DFT results

Within PET-OMAD-S (machine-learned potential), VW4Si3 in I4/mcm is found to have a frequency of the lowest Γ-point optical mode (negative values denote imaginary frequencies) of 100.9 1/cm.
Pt5GaAs in P4/mmm was studied in PBEsol, where its single-crystal elastic constant C33 equals 282.1 GPa, its single-crystal elastic constant C44 equals 80.76 GPa, its isotropic Poisson ratio (VRH) equals 0.360, its longitudinal sound velocity vl (polycrystalline) equals 4.326 km s⁻¹, its transverse wave speed cT in a polycrystalline solid equals 2.025 km s⁻¹ and its Debye temperature ΘD from the average sound velocity equals 272.0 K.
Within MACE-MPA-0 (machine-learned potential), CoCu3Al2 in P4mm is found to have a formation energy from the elements of -0.22 eV per atom.
Within r2SCAN, K3SeO4F in I4/mcm (+0.75% shear strain between [100] and [001]) is found to have a ⟨dNN⟩ of 2.121 angstrom, a minimum first-shell coordination distance d_min of Se of 1.654 angstrom and a longest Se–neighbour distance in the first coordination sphere of 1.655 angstrom.
Within HISS, Ce3Ni2B2N3 in I4/mmm is found to have a density of electronic states g(E) within roughly 0.2 eV on either side of the Fermi level of 0.480 states/eV per atom.
C5H6N2O5 in P-1 (+1.2% biaxial strain in the (001) plane) was studied in HSE06+D3(BJ), where its theoretical band-gap energy equals 3.61 eV.
rhombohedral Bi2Ge3Te6 in R3m, no. 160 (+1.5% uniaxial strain along [11-20]) was studied in rVV10, where its volume equals 32.6 Å3/atom. As measured, unstrained Bi2Ge3Te6 (R3m) has a volume of 28.37 Å³/atom (diffraction).
Within PBEsol+SOC, URuGa5 in P4/mmm (remark: not the ground state; doubtful) is found to have a magnetic moment per atom of 0.10 μB/atom.